Calculated properties

RbKZrO3 (Cc) by r2SCAN+rVV10 → volume 18.4 A^3/atom
Th(NH2)N (P2_1) by r2SCAN+rVV10 → volume 11.1 A^3/atom
Ca3NPo (Pm-3m) by r2SCAN+rVV10 → calculated bandgap 0.00 eV
C11H9O10 (P-3) by r2SCAN → electronic dielectric permittivity εel (r2SCAN meta-GGA) 2.03
ZnSO4 (Pnma) by r2SCAN+rVV10 → volume 11.2 A^3/atom [experiment: volume = 11.48 Å³/atom (diffraction)]
thortveitite-type Cd2V2O7 by r2SCAN → density 4.71 g/cm^3, energy relative to competing phases -41 meV per atom, cohesive energy (E_coh) 5.02 eV per atom
Th3Pt4Cu4 (Immm) by r2SCAN → volume 19.0 A^3/atom
BaSnS3 (Pnma) by r2SCAN+rVV10 → net spin moment 0.00 Bohr magnetons per atom
BaCe2Rh6 (P-3m1), (0001) surface by PBE → E_surf 0.67 J m⁻²
Li4V2O5 (C2/m) by r2SCAN → formation enthalpy -2.37 eV per atom
Au deposited at 310 K and 0.2 ML/s on Pd(100) under −2% strain by PBE hop and exchange barriers with kinetic Monte Carlo → atoms incorporated in the seed via site exchange 0.0 %
10-µm-thick 3C-C drift layer doped to 5 × 10¹⁶ cm⁻³ by Quantum ESPRESSO (PBE) (remark: an upper limit) → tunneling current density at breakdown (log10) -20 A/cm²
crystal of GaAs grown at anion share 0.45 and a temperature of 875 °C, with zinc doping of 10^18 per cm³ by VASP (PBEsol with hybrid band edges) (remark: in holes, at the solubility limit) → log10 of the doping limit in cm⁻³ 19.94
Pb4SF6 (P-43m) by r2SCAN → volume 19.8 A^3/atom
BaAuSi (P63/mmc) by r2SCAN → volume 27.2 A^3/atom
YNiIn2 (Cmcm), (010) surface by PET-MAD (on structures that it relaxed, not DFT) → MLIP activation barrier Ea for NH3 dissociation from the gas phase at MLIP-optimized geometries 0.00 eV, dissociation barrier of adsorbed NH3 (MLIP, on MLIP-relaxed structures) 1.10 eV